First-principles data

Compound & Space group & Case & Theory & Remark & Result & experimental value \\
\hline
ordered Cs0.5Rb0.5Te & #26 & ε_biax = +1% in the (001) plane & HSE06 & - & lattice constant a 5.041 Å; lattice constant b 6.266 Å; lattice constant c 11.35 Å; density 4.389 g/cm³; mean distance to the nearest neighbour 3.284 Å; shortest distance from Rb to its first shell of neighbours 3.694 Å & - \\
orthorhombic perovskite InO3Y & - & ε_biax = +3% in the (001) plane & HSE06 & - & lattice constant a 5.953 Å; lattice constant b 8.390 Å; lattice constant c 5.325 Å; density 6.287 g/cm³; mean distance to the nearest neighbour 2.160 Å; shortest distance from In to its first shell of neighbours 2.123 Å & - \\
As4SiS8 & F-43m & at 0.5 GPa & r2SCAN & - & lattice constant a 10.46 Å; density 3.394 g/cm³; mean distance to the nearest neighbour 2.308 Å; shortest distance from S to its first shell of neighbours 2.132 Å; longest distance from S to its first shell of neighbours 2.418 Å; change in volume -1.072 % & - \\
MnPt & #123 & ε_biax = +2.25% in the (110) plane & r2SCAN & - & lattice constant a 2.840 Å; lattice constant c 3.743 Å; density 13.77 g/cm³; mean distance to the nearest neighbour 2.711 Å; shortest distance from Pt to its first shell of neighbours 2.711 Å; longest distance from Pt to its first shell of neighbours 2.840 Å & unstrained MnPt (P4/mmm): a = 2.827, c = 3.669 Å (diffraction) \\
Ca4PbTe5 & #139 & - & r2SCAN & - & lattice constant a 4.538 Å; lattice constant c 32.11 Å; density 5.050 g/cm³; mean distance to the nearest neighbour 3.192 Å & - \\
half-Heusler AsCoTi & - & - & r2SCAN & - & lattice constant a 5.568 Å; density 6.993 g/cm³; mean distance to the nearest neighbour 2.411 Å; shortest distance from Co to its first shell of neighbours 2.411 Å; longest distance from Co to its first shell of neighbours 2.411 Å & - \\
davemaoite (CaO3Si) & #221 & - & r2SCAN & - & lattice constant a 3.571 Å; density 4.236 g/cm³; mean distance to the nearest neighbour 1.933 Å; shortest distance from Ca to its first shell of neighbours 2.525 Å; longest distance from Ca to its first shell of neighbours 2.525 Å & density = 4.25 g/cm³ (perovskite) \\
AgCl4Li3 & #160 & ε_biax = +1% in the (0001) plane & r2SCAN & - & lattice constant a 3.952 Å; lattice constant c 39.23 Å; density 2.539 g/cm³; mean distance to the nearest neighbour 2.384 Å; shortest distance from Li to its first shell of neighbours 2.354 Å; longest distance from Li to its first shell of neighbours 2.406 Å & - \\
1T-HfTe2 & #164 & - & r2SCAN+D3(BJ) & - & lattice constant a 3.972 Å; lattice constant c 6.766 Å; density 7.790 g/cm³; mean distance to the nearest neighbour 2.881 Å; mean distance from Hf to its 6 nearest neighbours 2.881 Å & a = 3.95, c = 6.69 Å (1T) \\
AsAuO2 & #11 & ε_biax = -1.6% in the (001) plane & PBEsol & - & lattice constant a 6.020 Å; lattice constant b 3.012 Å; lattice constant c 6.701 Å; density 8.831 g/cm³; mean distance to the nearest neighbour 1.913 Å; shortest distance from Au to its first shell of neighbours 2.042 Å & - \\
Cu2InGaSe2S2 & Fmm2 & -1.5% uniaxial strain along [010] & r2SCAN & - & lattice constant a 7.822 Å; lattice constant b 7.789 Å; lattice constant c 11.18 Å; density 5.203 g/cm³; mean distance to the nearest neighbour 2.347 Å; shortest distance from Se to its first shell of neighbours 2.410 Å & - \\
MgN2Zr & #166 & - & HSE06 & - & lattice constant a 3.204 Å; lattice constant c 15.34 Å; density 5.243 g/cm³; mean distance to the nearest neighbour 2.230 Å; mean distance from Zr to its 6 nearest neighbours 2.212 Å & - \\
HfMo2Pt2Ti3 & #107 & ε_biax = +1.2% in the (110) plane & r2SCAN & - & lattice constant a 4.548 Å; lattice constant c 12.71 Å; density 11.43 g/cm³; mean distance to the nearest neighbour 2.743 Å; shortest distance from Ti to its first shell of neighbours 2.704 Å; longest distance from Ti to its first shell of neighbours 3.309 Å & - \\
Ge2NiPd2Ru & #115 & - & r2SCAN & - & lattice constant a 3.677 Å; lattice constant c 6.390 Å; density 9.952 g/cm³; mean distance to the nearest neighbour 2.427 Å; shortest distance from Ru to its first shell of neighbours 2.419 Å; longest distance from Ru to its first shell of neighbours 2.600 Å & - \\
In2Ga2AsSb3 & Pmm2 & -2% biaxial strain in the (100) plane & r2SCAN & - & lattice constant a 4.463 Å; lattice constant b 4.328 Å; lattice constant c 12.26 Å; density 5.678 g/cm³; mean distance to the nearest neighbour 2.634 Å; shortest distance from Ga to its first shell of neighbours 2.552 Å & - \\
BrClH2Na4O2 & #6 & -2% uniaxial deformation along [010] & HSE06 & - & lattice constant a 6.283 Å; lattice constant b 3.625 Å; lattice constant c 7.445 Å; density 2.478 g/cm³; mean distance to the nearest neighbour 1.870 Å; shortest distance from O to its first shell of neighbours 0.961 Å & - \\
1T-Se2V & - & - & r2SCAN+D3(BJ) & - & lattice constant a 3.401 Å; lattice constant c 6.081 Å; density 5.694 g/cm³; mean distance to the nearest neighbour 2.489 Å; shortest distance from V to its first shell of neighbours 2.489 Å; longest distance from V to its first shell of neighbours 2.489 Å & a = 3.356, c = 6.104 Å (1T trigonal, powder X-ray diffraction) \\
Cu2GeHgS2Te2 & #5 & ε_biax = +1% in the (010) plane & r2SCAN & - & lattice constant a 12.65 Å; lattice constant b 5.768 Å; lattice constant c 5.905 Å; density 6.179 g/cm³; mean distance to the nearest neighbour 2.410 Å; shortest distance from Te to its first shell of neighbours 2.602 Å & - \\
AlCo2Mn & #225 & ε_biax = -1.2% in the (111) plane & r2SCAN & - & lattice constant a 5.626 Å; density 7.455 g/cm³; mean distance to the nearest neighbour 2.427 Å; shortest distance from Al to its first shell of neighbours 2.427 Å; longest distance from Al to its first shell of neighbours 2.463 Å; strain normal to the (111) plane 0.499 % & unstrained AlCo2Mn (Heusler, Fm-3m): a = 5.749 Å \\
FeMn2Ni & #25 & under 4 GPa & r2SCAN & - & lattice constant a 2.441 Å; lattice constant b 3.876 Å; lattice constant c 4.264 Å; density 9.236 g/cm³; mean distance to the nearest neighbour 2.390 Å; shortest distance from Ni to its first shell of neighbours 2.394 Å & - \\
Al2CuNiPt2Ti2 & #115 & under 10 GPa & PBEsol & - & lattice constant a 4.223 Å; lattice constant c 5.956 Å; density 10.35 g/cm³; mean distance to the nearest neighbour 2.576 Å; shortest distance from Ti to its first shell of neighbours 2.568 Å; longest distance from Ti to its first shell of neighbours 2.600 Å & - \\
C3GeSi4 & #215 & under 16 GPa & r2SCAN & - & lattice constant a 4.533 Å; density 3.939 g/cm³; mean distance to the nearest neighbour 1.939 Å; shortest distance from C to its first shell of neighbours 1.909 Å; longest distance from C to its first shell of neighbours 1.909 Å; change in volume -7.924 % & - \\
Ca3Cu2P4Zn2 & #164 & -3% uniaxial deformation along [0001] & r2SCAN & - & lattice constant a 4.034 Å; lattice constant c 14.24 Å; density 4.154 g/cm³; mean distance to the nearest neighbour 2.531 Å; shortest distance from Zn to its first shell of neighbours 2.427 Å; longest distance from Zn to its first shell of neighbours 2.480 Å & unstrained Ca3Cu2P4Zn2 (P-3m1): a = 4.034, c = 14.604 Å (diffraction) \\
Au3Hf2Rh & #99 & +1% uniaxial deformation along [110] & r2SCAN & - & lattice constant a 3.519 Å; lattice constant c 8.656 Å; density 16.28 g/cm³; mean distance to the nearest neighbour 2.815 Å; shortest distance from Au to its first shell of neighbours 2.792 Å; longest distance from Au to its first shell of neighbours 3.013 Å & - \\
Cu2S4SnZn & #121 & - & r2SCAN & - & lattice constant a 5.404 Å; lattice constant c 10.85 Å; density 4.604 g/cm³; mean distance to the nearest neighbour 2.320 Å; shortest distance from Zn to its first shell of neighbours 2.348 Å; longest distance from Zn to its first shell of neighbours 2.348 Å & a = 5.433, c = 10.837 Å (powder X-ray diffraction), density = 4.54 g/cm³ (kesterite, powder, measured density, not X-ray, direct density measurement) \\
O2S & #19 & - & r2SCAN+D3(BJ) & doubtful & lattice constant a 4.231 Å; lattice constant b 5.695 Å; lattice constant c 8.568 Å & - \\
Al2N4SnZn & #82 & - & r2SCAN & - & lattice constant a 4.572 Å; lattice constant c 9.040 Å; density 5.168 g/cm³; mean distance to the nearest neighbour 1.932 Å & - \\
V3Mn2Co & P4/mmm & - & PBEsol & - & lattice constant a 2.848 Å; lattice constant c 8.494 Å; density 7.751 g/cm³; mean distance to the nearest neighbour 2.450 Å; mean distance from Co to its 8 nearest neighbours 2.482 Å & - \\
Sc2AlN3 & I4/mmm & +0.75% uniaxial strain along [001] & HSE06 & - & lattice constant a 3.104 Å; lattice constant c 13.09 Å; density 4.184 g/cm³; mean distance to the nearest neighbour 2.098 Å; shortest distance from Al to its first shell of neighbours 2.079 Å; longest distance from Al to its first shell of neighbours 2.195 Å & - \\
B2CaHfO6 & #167 & ε_biax = -3.6% in the (0001) plane & r2SCAN & - & lattice constant a 4.725 Å; lattice constant c 33.96 Å; density 5.101 g/cm³; mean distance to the nearest neighbour 1.534 Å; shortest distance from B to its first shell of neighbours 1.365 Å; longest distance from B to its first shell of neighbours 1.365 Å & - \\
zinc-blende Si0.5Ge0.5 & - & under 6 GPa & r2SCAN & - & lattice constant a 5.431 Å; density 4.177 g/cm³; mean distance to the nearest neighbour 2.352 Å; shortest distance from Ge to its first shell of neighbours 2.352 Å; longest distance from Ge to its first shell of neighbours 2.352 Å; change in volume -5.985 % & - \\
Mg2O3Zn & #187 & - & r2SCAN & - & lattice constant a 3.475 Å; lattice constant c 12.71 Å; density 4.046 g/cm³; mean distance to the nearest neighbour 2.007 Å & - \\